DFT results

r²SCAN + SOC run on L12 MnPt3 (space group Pm-3m) finished: spin magnetisation = 0.88 T; vs experiment: saturation magnetisation = 0.8 T (AuCu3 type, 80 K)
r²SCAN + SOC run on Co8N (space group Fm-3m) finished: spin magnetisation = 1.71 T
r²SCAN + SOC run on TiV2Mn3 (space group P4/mmm) finished: spin magnetisation = 0.18 T
r²SCAN + SOC run on Mn6AlGe (space group P4/mmm) finished: spin magnetisation = 0.57 T
r²SCAN + SOC run on full-Heusler Co2CrGa finished: spin magnetisation = 0.79 T; vs experiment: saturation moment per atom = 0.7525 μB
r²SCAN + SOC run on Mn2AuS4 (space group Fd-3m) finished: spin magnetisation = 0.62 T
r²SCAN + SOC run on TiMnFeGe (space group F-43m) finished: spin magnetisation = 1.02 T
r²SCAN + SOC run on EuCuTeF (space group P4/nmm) finished: spin magnetisation = 1.01 T
r²SCAN + SOC run on YScRu4 (space group F-43m) finished: spin magnetisation = 0.09 T
r²SCAN + SOC run on HfZrFeCo (space group F-43m) finished: spin magnetisation = 0.23 T
r²SCAN + SOC run on AuTi2S4 (space group Fd-3m) finished: spin magnetisation = 0.07 T
r²SCAN + SOC run on ZnNi5Se8 (space group F-43m) finished: spin magnetisation = 0.10 T
r²SCAN + SOC run on YFeAl (space group Amm2) finished: spin magnetisation = 0.14 T; vs experiment: YFeAl (MgZn2 type, P63/mmc): saturation moment per atom = 0.033 μB
r²SCAN + SOC run on PbInMoF6 (space group P-31c) finished: spin magnetisation = 0.21 T
r²SCAN + SOC run on Cu2Mn3TiS8 (space group R-3m) finished: spin magnetisation = 0.52 T
r²SCAN + SOC run on ZrCrFe (space group C2/m) finished: spin magnetisation = 0.45 T
r²SCAN + SOC run on CrIr3 (space group Pm-3m) finished: spin magnetisation = 0.26 T
r²SCAN + SOC run on Hf6Co23 (space group Fm-3m) finished: spin magnetisation = 1.04 T; vs experiment: saturation moment per atom = 0.523 μB (Th6Mn23 type)
r²SCAN + SOC run on VMnSi4 (space group C2/m) finished: spin magnetisation = 0.11 T
r²SCAN + SOC run on SrCrN3 (space group Cmcm) finished: spin magnetisation = 0.17 T
r²SCAN + SOC run on CoRh3 (space group Pm-3m) finished: spin magnetisation = 0.87 T
r²SCAN + SOC run on MnFe4Ru (space group F-43m) finished: spin magnetisation = 1.12 T
r²SCAN + SOC run on V6FeAl (space group Pm-3) finished: spin magnetisation = 0.07 T
r²SCAN + SOC run on BaAg4Cu3F12 (space group Im-3) finished: spin magnetisation = 0.12 T
r²SCAN + SOC run on Ti5MnCo4 (space group P4/mmm) finished: spin magnetisation = 0.26 T
r²SCAN + SOC run on Ni7Ir (space group Fm-3m) finished: spin magnetisation = 0.81 T
r²SCAN + SOC run on TiCr2Mn (space group F-43m) finished: spin magnetisation = 0.18 T
r²SCAN + SOC run on Li2EuSiS4 (space group I-42m) finished: spin magnetisation = 0.51 T
r²SCAN + SOC run on EuAl2S4 (space group Cccm) finished: spin magnetisation = 0.50 T
r²SCAN + SOC run on Cs2KFeF6 (space group Fm-3m) finished: spin magnetisation = 0.32 T
r²SCAN + SOC run on VCrMnGa (space group F-43m) finished: spin magnetisation = 0.68 T
r²SCAN + SOC run on Rh2FeAl (space group Fm-3m) finished: spin magnetisation = 0.99 T